According to HSE06+BSE, GaTl$_{2}$AgF$_{6}$ (P$\bar{3}$m1) has a binding energy of the lowest direct exciton of 2.091 eV and a refractive index at 589 nm with excitons of 1.828.

At the DFT-PBEsol level, Y2Ru2Ga (Immm) shows a volume of 19.5 Å³/atom.

At the revTPSS level, Sn$_{2}$PtPd$_{5}$ (I4/mmm) (remark: doubtful: it includes the strain energy of another functional's geometry) shows a formation energy of -0.59 eV/atom.

At the hybrid DFT (HSE06) level, PdCo$_{3}$Fe$_{2}$ (P4mm) (on the lattice of Fe2Co3Ni) (remark: doubtful: the cell isn't fully relaxed) shows a magnetic moment of 2.01 μB/atom.

According to PET-OMAD-S (machine-learned potential), cubic ruthenium ditelluride (at 3 GPa) (remark: without LO-TO splitting) has a highest zone-center phonon of 237 cm-1. As measured, RuTe2 (Pa-3) at ambient pressure has a highest zone-centre phonon of 247 cm⁻¹ (single crystal, 80 K, far-infrared reflectance peak).

According to HISS, CuVSe$_{2}$ (P6$_{3}$mc) (remark: doubtful: the run may have ended in a false, metastable or unconverged electronic or spin state) has a computed smallest direct gap of 0.569 eV and a hole mass (harmonic mean over directions) of 0.490 m_e.

According to rVV10, bismuth thiobromide (P2$_{1}$/m) (remark: without LO-TO splitting) has a highest zone-center phonon of 247 cm-1. In the lab, BiSBr (Pnma) shows a highest zone-centre phonon of 287 cm⁻¹ (at room temperature, by Raman spectroscopy, on crystals).

At the DFT (r2SCAN) level, lead monosulfide (P2$_{1}$/m) (at 6 GPa) shows a longest distance from S to its first shell of neighbours of 3.064 Å and a change in volume of -15.47 %.

According to hybrid DFT (HSE06), Be2C3 (Pnnm) has a computed smallest direct gap of 3.075 eV.

According to r²SCAN+SOC, LaHg3Al (I4mm) (+1% biaxial strain in the (001) plane) has a density of states within about 0.2 eV of the Fermi level of 0.407 states/eV per atom, an energy relative to the unstrained cell of 1.420 meV/atom and a mean in-plane stress, positive in tension of 0.926 GPa.

According to PET-MAD-S 1.6 (machine-learned potential), Sr2Sn (Fm-3m) (at 2 GPa) has a volume of 39.9 Å³/atom. Measurements on Sr2Sn (Pnma) at ambient pressure find a volume of 37.95 Å³/atom (diffraction).

According to HSE06+D3(BJ), PN$_{2}$F$_{5}$ (P1) (at 3 GPa) has a computed band gap of 10.04 eV.

According to DFT (LDA), magnesium boronitride (P4/mmm) has a shear modulus (Hill average) of 53.97 GPa, a Young's modulus (Hill average) of 142.2 GPa, an elastic constant C11 of 301.1 GPa, an elastic constant C12 of 28.42 GPa and an elastic constant C13 of 55.13 GPa.

At the HISS level, w-BN (P63mc) shows a lowest optical phonon at the zone centre (negative if imaginary) of 501.3 cm⁻¹.

According to DFT (r2SCAN), BiGa$_{2}$SbO$_{8}$ (Cmmm) has a lattice constant a of 6.463 Å, a lattice constant b of 6.634 Å, a lattice constant c of 6.288 Å, a density of 7.369 g/cm³ and a mean distance to the nearest neighbour of 1.991 Å.

At the BEEF-vdW level, ZrTiCSe (P-6m2) shows a formation energy of -1.12 eV/atom.

At the rev-vdW-DF2 level, SnPbCdS$_{3}$ (Pmn2$_{1}$) shows a formation energy of -0.63 eV/atom.

According to DFT (r2SCAN), Ga$_{3}$BN$_{4}$ (P$\bar{4}$3m) has a volume of 9.8 Å³/atom.

At the DFT (r2SCAN) level, HfGe (Pnma) shows a density of 11.48 g/cm³, a mean distance to the nearest neighbour of 2.683 Å, a lattice constant a of 6.957 Å, a lattice constant b of 3.921 Å, a lattice constant c of 5.326 Å and a mean distance from the Hf site to its 7 nearest neighbours of 2.800 Å. In experiments on HfGe (Pnma), a = 7.066 Å (polycrystal, powder X-ray diffraction, on the paper's own axes).

At the r²SCAN+D3(BJ) level, MoTa$_{2}$Nb$_{3}$ (Amm2) shows a volume of 17.3 Å³/atom.

According to DFT (r2SCAN), KO$_{2}$Cl (Cmcm) has a mean electronic relative permittivity of 2.496 and a long-wavelength refractive index (mean over directions) of 1.580.

According to DFT (r2SCAN), AuIn3As2Te2 (P-4m2) has a volume of 30.9 Å³/atom.

According to mBJ, Rb$_{3}$TeF (Pm$\bar{3}$m) has a computed band gap of 3.95 eV.

According to PET-OMat-S (machine-learned potential), Al$_{2}$SnFe$_{3}$ (P4/mmm) has a formation energy of -0.09 eV/atom.

According to DFT-PBEsol, Fe$_{2}$WZr (P4/mmm) has a formation energy of -0.02 eV/atom.

At the PET-OMat-S (machine-learned potential) level, HgNiRhSc (F$\bar{4}$3m) shows a volume of 16.2 Å³/atom.

According to hybrid DFT (HSE06), Ag$_{2}$PdY$_{3}$ (P4/mmm) (remark: without LO-TO splitting) has a highest zone-center phonon of 156 cm-1.

According to DFT-PBEsol, CdSrSbH (P3m1) has a hole mass (harmonic mean over directions) of 0.215 m_e, a shear modulus (Hill average) of 24.90 GPa, a Young's modulus (Hill average) of 62.41 GPa, an elastic constant C11 of 97.29 GPa and an elastic constant C12 of 37.46 GPa.

According to PBEsol+DMFT, NbAsP (P4/nmm) (on the lattice of HfAsP) has a largest lasting moment of a d shell in the paramagnet of 0.074 μB, a largest instantaneous moment of a d shell of 1.709 μB and a mass enhancement of the quasiparticles of 1.058.

According to PET-MAD-S 1.6 (machine-learned potential), CaKSb (P4/nmm) has a bulk modulus of 20 GPa.

At the DFT-PBEsol level, chromium diboride (P6$_{3}$/mmc) shows a lowest optical phonon at the zone centre (negative if imaginary) of 158.3 cm⁻¹.

At the MS2 level, ordered In$_{0.5}$Ga$_{0.5}$As (Cm) (remark: doubtful: it includes the strain energy of another functional's geometry) shows a formation energy of -0.27 eV/atom.